First-principles data

## MgHg3O4 [P-4m2]
PBEsol results
theoretical electronic band gap: 0.0 eV

## ordered Sc₀.₅In₀.₅N [R3m, rhombohedral], uniaxial [0001] strain of +1.5%
r2SCAN results
theoretical Eg^dir: 1.622 eV

## Pb₂Si₃ [R3̄m, rhombohedral], at the lattice parameters of Sn₂Si₃
r2SCAN+rVV10 results
DOS within ~0.2 eV of EF: 0.059 states/eV per atom

## hafnon (HfSiO₄)
LDA results
E_form: -3.5 eV/atom
measured: formation enthalpy = -2050 kJ/mol (powder, 298 K, drop solution calorimetry)